Simulation summary

| crystal | symmetry | functional | remark | calculated energy band gap [eV] | lab value |
|---|---|---|---|---|---|
| Pd2Ag2Al | I4/mmm | r2SCAN | - | 0.00 | - |
| Sc3SbTe3 | I4132 | HSE06 | - | 0.00 | - |
| AlGeO3 | R-3 | HSE06 | - | 1.76 | - |
| EuTm2O4 | Pnma | r2SCAN | 4f levels left out | 0.33 | - |
| Y6UO12 | R-3 | DD-RSH-CAM with spin-orbit coupling | - | 5.27 | - |
| SbSeS5 | P1 | DD-r2SCANH with spin-orbit coupling | - | 2.75 | - |
| ZnIn2SeS3 | P2/m | HSE06 | - | 2.39 | - |
| Sc4ON3 | Cmmm | r2SCAN | - | 0.00 | - |
| Sr6SnO8 | Fm-3m | HSE06 | - | 3.98 | - |
| Ca4GeN4 | P21/c | HSE06 | - | 2.46 | - |
| Ag2CdZn3Ga2S8 | P1 | r2SCAN+rVV10 | - | 2.00 | - |
| tetragonal yttrium oxyfluoride | P4/nmm | HSE06 | - | 6.64 | YOF (R-3m): band gap = 7.2 eV (powder) |